Simulation summary

[MACE-MPA-0 (machine-learned potential)] Sc3LaO6 (space group R3): elastic stiffness constant C44 = 63.10 GPa, Poisson's ratio (Hill) = 0.293, longitudinal sound velocity v_l (polycrystalline) = 6.873 km s⁻¹, polycrystalline transverse sound velocity = 3.721 km s⁻¹, Θ_D (elastic) = 525.8 K
[HSE06@PBE] Hf1 O6 Sn1 Zn2 (space group R3), 4 GPa: calculated band gap = 4.70 eV
[MACE-MPA-0 (machine-learned potential)] Al1 In1 Se3 (space group C2/m): shear modulus (VRH average) = 17.22 GPa, E_VRH = 45.87 GPa
[LDA] S1 Se3 V2 (space group P3m1): magnetic moment = 0.08 μB per atom
[GW (G₀W₀@PBE)] B1 C2 N1 (space group P222_1), +2% axial strain in the [001] direction: calculated direct gap E_g,dir = 3.671 eV
[r2SCAN+rVV10] Ru1 Ti1 (space group P4/nmm): D(E) averaged from about 0.2 eV below to about 0.2 eV above E_F = 0.726 states/eV per atom, mean Fermi velocity ⟨v_F⟩ = 3.551 10⁵ m/s
[LDA] yttrium scandate (YScO3) (space group R-3): formation energy = -3.91 eV atom⁻¹
[PET-MAD-S 1.6 (machine-learned potential)] Ag1 F2 Li1 (space group Cm), -2.4% strain along [100], no Poisson relaxation: strain energy per atom = 2.529 meV per atom, axial stress under uniaxial loading (tensile positive) = -2.949 GPa
[PBEsol] C36 NbCo2 (space group P63/mmc), at 5 GPa: D(E) averaged from about 0.4 eV below to about 0.4 eV above E_F = 1.461 states/eV per atom
[r²SCAN] MnP-type nickel germanide, -2.25% strain along [100], no Poisson relaxation: D(E) averaged from about 0.2 eV below to about 0.2 eV above E_F = 0.302 states/eV per atom
[MACE-MPA-0 (machine-learned potential)] C1 Ta4 (space group Pm-3m): formation energy = -0.15 eV atom⁻¹
[MACE-MPA-0 (machine-learned potential)] MoS2, sheet, +2.4% biaxial strain in its plane: lowest optical phonon frequency at Γ (imaginary shown as negative) = 239.8 cm⁻¹
[LDA] O6 Ti1 Zn2 Zr1 (space group R3) (remark: doubtful: it includes the strain energy of another functional's geometry): formation energy = -2.74 eV atom⁻¹
[PBEsol] Hf1 Se4 Zr1 (space group R-3m): volume = 21.1 Å³ per atom
[PBEsol] L12 Fe3Pd: calculated density = 9.211 g/cm^3, ⟨d_NN⟩ = 2.594 angstrom, unit-cell edge length a = 3.669 angstrom, ⟨d⟩ from the Pd site to its 12 NNs = 2.594 angstrom [expt.: a = 3.818 Å (diffraction)]
[PBE] TiHfS2Se2, sheet: work function = 5.53 eV
[SevenNet-0 (machine-learned potential)] Co3 Ni5 Sn4 V4 (space group P-43m): volume = 13.8 Å³ per atom
[PBEsol] PZT 50/50 (Pb2ZrTiO6) (space group Amm2), +4.5% (001) biaxial strain, out-of-plane dimension fixed: ⟨d_NN⟩ = 2.027 angstrom, shortest bond length from Pb to its first coordination sphere = 2.329 angstrom, longest Pb–X distance (X = first-shell neighbor) = 2.722 angstrom
[PBE] Cu2 Ge1 O4 Pb1 (space group P-3m1): calculated band gap = 0.00 eV
[PBEsol] O5 W1 Zr1 (space group I4mm): average electron effective mass = 0.42 m_0
[PBEsol] Nb1 Te4 W1, sheet: D(E) averaged from about 0.2 eV below to about 0.2 eV above E_F = 0.672 states/eV per atom, in-plane ⟨Y_2D⟩ = 58.85 N/m
[GFN1-xTB (tight binding)] Al1 As3 Ga2 (space group Imm2), +3% axial strain in the [010] direction: volume = 23.5 Å³ per atom
[PBE] rock-salt TiC (space group Fm-3m) (remark: without LO-TO splitting): maximum zone-center phonon frequency (no LO-TO splitting) = 512 cm⁻¹
[PBEsol] Co3 Fe2 Pt3 (space group P4mm), +2.4% (001) biaxial strain, out-of-plane dimension fixed: ⟨d_NN⟩ = 2.548 angstrom, shortest bond length from Pt to its first coordination sphere = 2.579 angstrom, longest Pt–X distance (X = first-shell neighbor) = 2.821 angstrom
[PBE] Ba1 Hf1 O6 Sn1 Sr1 (space group F-43m): average electron effective mass = 0.35 m_0
[PW91] Ba2 O6 Ti1 Zr1 (space group Fm-3m): calculated band gap = 2.31 eV [expt.: Ba2 O6 Ti1 Zr1 (alloy, Pm-3m): band gap 3.3 eV (diffuse reflectance)]
[MEAM (force field)] Co1 Mn1 (space group R-3m), shear strain of +3.6% between the [11-20] and [0001] directions: strain energy per atom = 2.454 meV per atom, tangential stress = 1.893 GPa
[PBE] PdNi3Ag2Sn2 (space group Pm), +0.75% biaxial strain in the (010) plane: unit-cell edge length a = 4.721 angstrom, unit-cell parameter b = 4.442 angstrom, unit-cell edge length c = 5.991 angstrom, calculated density = 9.721 g/cm^3, ⟨d_NN⟩ = 2.689 angstrom, shortest bond length from Pd to its first coordination sphere = 2.719 angstrom
[PBE] Pt3Ni4 (space group C2/m), spins ferromagnetic: volume = 13.2 Å³ per atom
[PBE] Re3SnC (space group Pm-3m): D(E) averaged from about 0.2 eV below to about 0.2 eV above E_F = 1.016 states/eV per atom
[MACE-MPA-0+D3(BJ) (machine-learned potential)] 2H-CuGaO2 (space group P63/mmc), +1.6% biaxial strain in the (0001) plane, other dimensions held: strain energy per atom = 4.845 meV per atom, mean in-plane stress (negative in compression) = 4.150 GPa
[LDA] Co1 Fe1 La2 Si2 (space group P-4m2), -2.25% (001) biaxial strain, out-of-plane dimension fixed: calculated band gap = 0.00 eV